DFT results

formula, symmetry, case, method, remark, result, experimental value
hexagonal LaPtGe, P63/mmc, using the LaCuGe cell parameters, DFT-PBEsol, -, density of states within about 0.2 eV of the Fermi level 0.947 states/eV per atom, -
cubic RbFeCl3, Pm-3m, uniaxially strained by -0.75% along [001], PET-OMat-S (machine-learned potential), -, volume 25 Å³/atom, -
monoclinic GeO2, C2/m, "+1% strain along the [001] axis, no transverse cell relaxation", DFT-PBEsol, -, electron effective mass 0.53 m_e, -
orthorhombic Sc2AuS, Cmcm, -, DFT-PBEsol, -, volume 19 Å³/atom, -
monoclinic Bi4S3Te3, Cm, (0001) plane strained biaxially by -3%, rev-vdW-DF2, doubtful: it relaxed to a cell whose proportions differ from the given one's by over 8%, volume 29 Å³/atom, -
CF5NS2, P-1, +1% biaxial strain in the (100) plane, r²SCAN+D3(BJ), -, electron effective mass 3.26 m_e, -
monoclinic Mo2As3, C2/m, uniaxially strained by -1% along [001], PBEsol+DMFT, -, largest lasting moment of a d shell in the paramagnet 0.120 μB; largest instantaneous moment of a d shell 1.759 μB; mass enhancement of the quasiparticles 1.099, -
Hf2ReMn3, R-3m, -, SCAN, doubtful, magnetic moment 0.7 μB/atom, -
Ir3Co4, Immm, at 6 GPa, PBEsol+DMFT, -, largest lasting moment of a d shell in the paramagnet 0.435 μB; largest instantaneous moment of a d shell 1.544 μB; mass enhancement of the quasiparticles 1.561, -
orthorhombic PbHg4SeTe4, Imm2, using the CdHg4SeTe4 cell parameters, DFT-HSE06, -, computed band gap 1.1 eV, -
ilmenite-type CuVO3, R-3, -, SCAN, -, volume 10 Å³/atom, -
CuF2, Cmce, on the lattice of AuF2, rVV10, -, computed band gap 0.0 eV, -
monoclinic CrAsSe4, C2/m, parallel spin configuration, rev-vdW-DF2, -, volume 21 Å³/atom, -
monoclinic Cu3Rh2PtNi2, Cm, -, DFT-PBEsol, -, density of states within about 0.2 eV of the Fermi level 1.308 states/eV per atom; spin polarisation near the Fermi level -15.91 %; largest spin moment on one atom 0.446 μB, -
TiAl3-type TaPd3, -, -, DFT-PBEsol, -, volume 15 Å³/atom, volume = 15.01 Å³/atom (diffraction)
orthorhombic Sr2Ta2O7, Cmc21, uniaxially strained by +1.5% along [010], SevenNet-l3i5 (machine-learned potential), -, "energy relative to the unstrained cell 1.477 meV/atom; uniaxial stress, positive in tension 2.284 GPa", -
Na2FeSnS4, Fmm2, -, DFT-PBEsol, -, magnetic moment 0.0 μB/atom, -
cubic MnHg3Se4, P-43m, (111) plane strained biaxially by +0.5%, DFT-HSE06, doubtful, computed band gap 0.2 eV, -
MgLa2MoO6, R-3, -, SCAN, -, magnetic moment 0.2 μB/atom, -
Mn3FePt4, P4/mmm, -, DFT-PBEsol, not the ground state, density of states within about 0.2 eV of the Fermi level 0.760 states/eV per atom; spin polarisation near the Fermi level -5.78 %; shear modulus (Hill average) 73.65 GPa; Young's modulus (Hill average) 194.2 GPa; elastic constant C11 284.7 GPa; elastic constant C12 59.01 GPa, -
cubic LiBa2O6Br, Fm-3m, -, MACE-MPA-0 (machine-learned potential), -, longitudinal speed of sound in a polycrystal 5.028 km/s; transverse speed of sound in a polycrystal 2.783 km/s; elastic Debye temperature 386.8 K, -
orthorhombic CH3SiNO, Pnma, -, RS-DDH, -, computed band gap 9.3 eV, -
triclinic BaAuF5, P-1, -, DFT-HSE06, -, computed smallest direct gap 3.545 eV, -
orthorhombic In6TaVO8, Pmm2, (001) plane strained biaxially by -0.8%, DFT-r2SCAN, -, volume 19 Å³/atom, -
Li2NbVSe4, P-6m2, -, DFT (LDA), -, computed band gap 0.3 eV, -
SnHfS3Te, P3m1, -, r²SCAN+rVV10, -, volume 25 Å³/atom, -
CaPt3CuB, P6/mmm, -, DFT-r2SCAN, -, computed band gap 0.0 eV, -
orthorhombic NbVReMoB4, Amm2, (100) plane strained biaxially by +0.5%, DFT-r2SCAN, -, lattice constant a 12.22 Å; lattice constant b 3.168 Å; lattice constant c 8.445 Å; density 9.535 g/cm³; mean distance to the nearest neighbour 2.054 Å; shortest distance from Re to its first shell of neighbours 2.279 Å, -
beta-SrGeP2O8, -, -, DD-r²SCANH, -, computed band gap 8.5 eV, -
hexagonal Au3InSn2, P6/mmm, -, DFT-PBEsol, -, formation energy 0.0 eV/atom, -
triclinic Ge4Zn2O4Br3Cl, P1, under 8 GPa pressure, BEEF-vdW, -, volume 17 Å³/atom, -
monoclinic Ba2Au2Zn, C2/m, (001) plane strained biaxially by +1.6%, PET-OMAD-S (machine-learned potential), -, "energy relative to the unstrained cell 2.482 meV/atom; mean in-plane stress, positive in tension 0.835 GPa", -